First-principles data

Ru3Al (Fm-3m), lattice parameters set to Cu3Al values | MACE-MPA-0 (machine-learned potential) | frequency of the lowest Γ-point optical mode (negative values denote imaginary frequencies): 206.1 cm-1
Ge2Bi3SbTe8, 2D slab, isotropic in-plane strain of -3% | r2SCAN | ionization potential (IP): 4.79 eV
Co3Ni2Si10 (I4/mmm) | PBE | formation energy per atom: -0.45 eV atom⁻¹
chalcopyrite zinc germanium diphosphide | r2SCAN | bulk modulus: 84 GPa; vs experiment: bulk modulus = 79 GPa (energy-dispersive x-ray diffraction in a diamond anvil cell)
zirconium(III) nitride (P63/mmc) | RPBE | volume: 12.3 Å^3/atom; vs experiment: ZrN (Fm-3m): volume = 11.99 Å³/atom (diffraction)
Sn3Ge2 (P4/mbm) | revTPSS | volume: 23.1 Å^3/atom
TaVO5 (P21/m), -2% uniaxial strain along [100] | PET-OMat-S (machine-learned potential) | volume: 13.1 Å^3/atom; vs experiment: unstrained TaVO5 (Pnma): volume = 16.19 Å³/atom (diffraction)
VGa2 (P6422) | PBEsol | D(E) averaged from about 0.2 eV below to about 0.2 eV above EF: 0.869 states/eV per atom
In4Al3P7 (R3m) | GFN1-xTB (tight binding) (remark: without LO-TO splitting) | highest phonon wavenumber at q = 0 (without LO–TO splitting): 390 cm-1
tin(II) oxide, 2D slab | r2SCAN | electron affinity (EA): 2.37 eV
La4HfZr2O12 (R-3), under uniaxial strain of +1% in the [11-20] direction | PET-OMat-S (machine-learned potential) | energy relative to the unstrained structure: 0.918 meV/atom | axial stress under uniaxial loading (tensile positive): 2.090 GPa
magnesium metasilicate (R32) | PBE (remark: doubtful) | direction-averaged hole mass mh (harmonic mean): 2.646 m₀
HfZr3Se8 (Amm2) | PBEsol (remark: doubtful: the gap is so narrow that the bands may be inverted) | direction-averaged hole mass mh (harmonic mean): 0.240 m₀
Li2TaAsO6 (R3), +1.2% biaxial strain in the (0001) plane | PBE | electron band mass: 0.69 m₀
GeSi5N8 (Pm), +3% [010] uniaxial strain, lateral dimensions fixed | HSE06@PBE | calculated E_gap: 4.91 eV
Mg4ZnO5 (I4/m) | PBE | frequency of the lowest Γ-point optical mode (negative values denote imaginary frequencies): 184.5 cm-1